r2SCAN+U gives BiMnTeO$_{6}$ (space group C2/c) (remark: the magnetic order is undecided) a net magnetization of 0.44 Bohr magnetons per atom.
r²SCAN gives ScBeAl (space group P-62m) (no spin) a compression modulus of 87 GPa.
r²SCAN gives CaI$_{2}$O$_{8}$ (space group P$\bar{1}$) a V/N of 13.3 Å3/atom.
r²SCAN predicts that NaRuO$_{3}$ (space group Pnna) has a calculated density of 4.91 g/cm³ and a cohesion energy of 4.51 eV atom⁻¹.
vdW-DF-cx gives LiSnN (space group P3m1) a formation energy of -0.29 eV atom⁻¹.
r²SCAN gives BaCrHO2 (space group Ama2) a calculated density of 5.76 g/cm³ and a cohesion energy of 4.82 eV atom⁻¹.
GGA-PBE predicts that LiBeB (space group P2$_{1}$/m) has a V/N of 10.4 Å3/atom.
r²SCAN gives Li$_{2}$Y$_{3}$CuGe$_{3}$ (space group R3m) a compression modulus of 75 GPa.
r²SCAN predicts that CaGd$_{2}$Se$_{4}$ (space group Fd$\bar{3}$m) has a calculated density of 5.07 g/cm³ and a cohesion energy of 5.03 eV atom⁻¹.
GGA-PBE gives NiCl2 (space group R-3m) a largest local moment of 1.48 Bohr magnetons, a volume magnetization μ$_{0M}$ of 0.00 T and an energy change from FM to the most stable non-FM ordering of 0.0 meV per magnetic atom. When NiCl2 (R-3m) is measured, the ordered moment is 2.11 μB (for Ni).
DD-RSH-CAM predicts that SiPN$_{3}$ (space group Cc) has a calculated band-gap energy of 6.97 eV.
r2SCAN+U, with Eu²⁺ and U = 5 eV predicts that EuRhPt (space group Imma) has a lowest empty 4f level in r2SCAN+U of 8.9 eV and a highest filled 4f level in r2SCAN+U of -0.9 eV.
r²SCAN gives YScGe (space group I4/mmm) a net magnetization of 0.29 Bohr magnetons per atom.
r²SCAN gives ScCuSi (space group P63/mmc) a V/N of 15.9 Å3/atom.
HSE gives FrCaI3 (space group Pnma) a calculated min. direct gap of 4.94 eV.
r²SCAN predicts that Li$_{8}$Fe$_{3}$N$_{6}$ (space group P$\bar{4}$m2) has a V/N of 9.1 Å3/atom.
HSE gives K$_{2}$MnF$_{6}$ (dipotassium hexafluoromanganate) (space group Fm$\bar{3}$m) a calculated min. direct gap of 5.80 eV.
r²SCAN predicts that Mg$_{2}$CoH$_{5}$ (dimagnesium cobalt pentahydride) (space group C2/m) has a calculated density of 2.92 g/cm³ and a cohesion energy of 2.77 eV atom⁻¹. When Mg2CoH5 (P4/nmm) is measured, the density is 2.82 g/cm³.
r2SCAN+rVV10 predicts that CsNbI$_{3}$ (space group P$\bar{6}$m2) has a formation energy of -1.03 eV atom⁻¹.
r2SCAN+rVV10 gives Cs$_{2}$GeTe$_{3}$ (space group C2/m) a V/N of 46.2 Å3/atom.
r²SCAN gives BaSiO$_{3}$ (barium metasilicate) (space group Pna2$_{1}$) a calculated density of 4.40 g/cm³, an energy relative to competing phases of 16 meV per atom and a cohesion energy of 6.27 eV atom⁻¹. As measured, BaSiO3 (P212121) has a density of 4.4 g/cm³ (given as specific gravity).
r²SCAN predicts that BaSrZnWO$_{6}$ (space group F$\bar{4}$3m) has a r2SCAN high-frequency relative permittivity of 4.47.
r²SCAN predicts that LiGe$_{2}$N$_{3}$ (space group Cmc2$_{1}$) has a V/N of 11.1 Å3/atom.
r²SCAN gives CuO (copper monoxide) (space group I4$_{1}$/acd) a net magnetization of 0.00 Bohr magnetons per atom.